V₂CdO₆ (space group C2/m, No. 12) was studied in LAK, where its electron effective mass equals 3.97 electron masses. Within GGA-PBE, Ga3AlAs4 (space group Amm2) is found to have an electron effective mass of 0.03 electron masses. Within PET-OMat-S (machine-learned potential), GeBiSbSe4 (space group I-4m2) (at 1.5 GPa) is found to have a volume of 26.9 Å³ per atom. Within HSE, YLaO₃ (space group P3m1, No. 156) (constrained to the LaScO₃ lattice) is found to have a calculated band gap of 5.74 eV. Within GGA-PBEsol, RuAl₂ (space group Fm3̄m, No. 225) is found to have a density of 5.221 g/cm³, a mean distance to the nearest neighbour of 2.521 Å, a lattice constant a of 5.821 Å and a mean distance from the Ru site to its 8 nearest neighbours of 2.521 Å. Measurements on RuAl2 (Fddd) find a density of 6.206 g/cm³ (X-ray). A nanosheet of ordered InTe₀.₅Se₀.₅ (biaxial strain ε_∥ = -1%) was studied in r²SCAN, where its ionization energy equals 5.43 eV. Within SevenNet-l3i5+D3(BJ) (machine-learned potential), FeZr₂Se₂S₂ (space group Cm, No. 8) is found to have a formation energy of -1.22 eV per atom. Cd₃Zn₂S₄Te (space group I4̄m2, No. 119) was studied in HSE, where its calculated band gap equals 1.39 eV. SnCoAuF₇ (space group Cmcm, No. 63) was studied in r²SCAN, where its largest spin moment on one atom equals 2.760 μB. Within PW91, Ga₂Fe₃Mo₃ (space group R3̄m, No. 166) is found to have a density of states within about 0.2 eV of the Fermi level of 0.710 states/eV per atom, a spin polarisation near the Fermi level of 21.21 % and a largest spin moment on one atom of 1.981 μB. α-Si₃N₄ (ε_biax = -1.5% in the (101̄0) plane) was studied in SevenNet-0 (machine-learned potential), where its volume equals 10.5 Å³ per atom. In the lab, unstrained Si3N4 (P31c) shows a volume of 10.49 Å³/atom (diffraction). ordered Hf₀.₇₅Zr₀.₂₅N (space group Imm2, No. 44) (-2% [010] uniaxial strain) was studied in r²SCAN, where its lattice constant a equals 3.158 Å, its lattice constant b equals 10.64 Å, its lattice constant c equals 5.472 Å, its density equals 12.32 g/cm³, its mean distance to the nearest neighbour equals 2.245 Å and its shortest distance from Hf to its first shell of neighbours equals 2.239 Å.